Simulation summary

crystal & space group & system & experiment & theory & remark & result \\
\hline
Ti2CrZn(1 1 0) surface & P4/mmm & 10.8 Å film & - & vdW-DF2 & doubtful: it includes the strain energy of another functional's geometry & γ_surf 1.95 J/m2 \\
PtS (platinum(II) sulfide) & Fm-3m & - & - & PBEsol & - & ν_VRH 0.407; speed of sound (longitudinal, polycrystalline) 4.295 km/s; polycrystalline shear wave velocity 1.702 km/s; Debye temperature from elastic constants 230.9 K \\
In6AlP5Sb2 & R3m & - & - & TM & doubtful: it includes the strain energy of another functional's geometry & formation energy from the elements -0.09 eV per atom \\
Ba3Y4O9 & R3 & - & band gap = 5.59 eV (powder, diffuse reflectance) & DD-RSH-CAM & - & calculated widest gap in the density of states around EF 6.251 eV; calculated energy of the lowest unoccupied state relative to the highest occupied state 6.251 eV \\
Ti3Ir2CuGaAl2(0 1 0) surface & Amm2 & 12.4 Å film & - & vdW-DF-C09 & - & workfunction 4.17 eV \\
Ta3W5(1 1 0) surface & P4/mmm & 6.8 Å film & - & PET-MAD-S 1.6 (machine-learned potential) & - & γ_surf 3.18 J/m2 \\
Cs2Ni3S4 & P63/mmc & point defect Br_S (site 1 of 2), 1 in 16 & - & r2SCAN & - & substitutional energy 0.85 eV \\
Nb5Mo4Ru & P4/mmm & (110) surface, 9.0 Å film & - & r2SCAN+SOC & - & workfunction 4.50 eV \\